DFT results

La1 Na1 Po2 (space group R-3m, No. 166) by r2SCAN+rVV10 → ab-plane effective electron mass 0.50 m0, me* along c 0.56 m0
Hg1 Na1 O4 Os1 (space group Cmcm, No. 63) by r2SCAN+rVV10 → me* along c 3.0 m0, electron effective mass along a 3.3 m0, me*[010] 7.8 m0
Ba1 F1 Te1 (space group C2/m, No. 12) by r2SCAN+rVV10 → electron effective mass in a direction tilted 14 degrees from the perpendicular to the ab plane 1.6 m0, me*[010] 3.2 m0, conduction-band effective mass at 14° from the a axis 4.4 m0
Na2 S6 Sr3 U1 (space group C2/m, No. 12) by r2SCAN+rVV10 → electron effective mass in a direction tilted 19 degrees from the perpendicular to the ab plane 6.1 m0, conduction-band effective mass at 19° from the a axis 10 m0, me*[010] 24 m0
S4 Sc2 Ti1 (space group C2/m, No. 12) by DFT-r2SCAN → effective electron mass at 17° to the [10−1] direction 1.3 m0, me*[010] 1.9 m0, electron effective mass at 25° from the normal to the bc plane 2.0 m0
Na2PbNiO4 (space group P2/m) by r2SCAN+U → conduction-band effective mass at 10° from the a axis 0.35 m0, me*[010] 0.37 m0, electron effective mass in a direction tilted 10 degrees from the perpendicular to the ab plane 0.44 m0
Ba2 O1 Se1 (space group Pmn2₁, No. 31) by r2SCAN+rVV10 → electron effective mass along a 0.31 m0, me*[010] 0.48 m0, me* along c 1.2 m0
C₂₄H₁₈BrCo₂KO₈ (space group P-1, No. 2) by r2SCAN+rVV10 → effective electron mass at 6° to the [11−1] direction 1.0 m0, effective electron mass at 16° to the [1−10] direction 4.9 m0, effective electron mass at 12° to the [111] direction 12 m0
chalcopyrite InGaP₂ (space group I-42d, No. 122) by DFT-r2SCAN → ab-plane effective electron mass 0.11 m0, me* along c 0.11 m0 [observed: InGaP2 (alloy, F-43m): electron mass 0.092 m_e (film, optically detected cyclotron resonance)]
Ba2 Cu1 La4 O10 Pt1 (space group Cmmm, No. 65) by DFT-r2SCAN → me*[010] 12 m0, me* along c 35 m0
In1 Ir1 Mg2 O6 (space group R3, No. 146) by DFT-r2SCAN → ab-plane effective electron mass 5.5 m0, me* along c 2.8 m0
As1 Ge1 P1 (space group P1, No. 1) by r2SCAN+rVV10 → electron effective mass along a direction 7° from [001] 0.18 m0, effective electron mass at 15° to the [110] direction 0.24 m0, effective electron mass at 11° to the [1−10] direction 0.38 m0
Cl2 F2 Rb1 Sb1 (space group P2/c, No. 13) by r2SCAN+rVV10 → me* along c 0.66 m0, me*[010] 1.5 m0, me* (⊥ bc) 3.0 m0
wurtzite copper hydride by DFT-r2SCAN → ab-plane effective electron mass 2.8 m0, me* along c 0.15 m0
Ba1 Ga1 Na1 S3 (space group Pnma, No. 62) by DFT-r2SCAN → me*[010] 0.50 m0, me* along c 0.75 m0, electron effective mass along a 0.87 m0
C₁₉H₁₆ClNO (space group P-1, No. 2) by r2SCAN+rVV10 → effective electron mass at 18° to the [111] direction 1.3 m0, effective electron mass at 26° to the [11−1] direction 3.0 m0, effective electron mass at 20° to the [1−10] direction 5.6 m0
O8 Rb1 Sc1 Se2 (space group P-3, No. 147) by DFT-r2SCAN → ab-plane effective electron mass 1.6 m0, me* along c 32 m0
RbGd2CuS4 (space group Cmcm) by DFT-r2SCAN → electron effective mass along a 0.39 m0, me*[010] 1.1 m0, me* along c 2.9 m0
BaAgBiTe3 (space group P21/m) by r2SCAN+rVV10 → me*[010] 0.13 m0, conduction-band effective mass at 5° from the a axis 0.44 m0, electron effective mass in a direction tilted 5 degrees from the perpendicular to the ab plane 5.7 m0
RbNaYCl5 (space group C2/c) by r2SCAN+rVV10 → electron effective mass along a direction 3° from [001] 0.82 m0, electron effective mass at 3° from the normal to the bc plane 7.0 m0, me*[010] 24 m0
C7H6N4O4 (space group P-1) by r2SCAN+rVV10 → conduction-band effective mass at 28° from the a axis 2.4 m0, effective electron mass at 18° to the [111] direction 5.1 m0, effective electron mass at 2° to the [11−1] direction 11 m0
Ba1 Cu1 Sb1 (space group I4₁md, No. 109) by r2SCAN+rVV10 → ab-plane effective electron mass 0.16 m0, me* along c 0.19 m0
Br8 Co2 Cs3 Li1 (space group P-3m1, No. 164) by r2SCAN+U+rVV10 → me* along c 9.0 m0
Ga4 Li1 O8 V1 (space group C2/m, No. 12) by r2SCAN+U → me*[010] 0.46 m0, electron effective mass in a direction tilted 2 degrees from the perpendicular to the ab plane 0.52 m0, conduction-band effective mass at 2° from the a axis 0.66 m0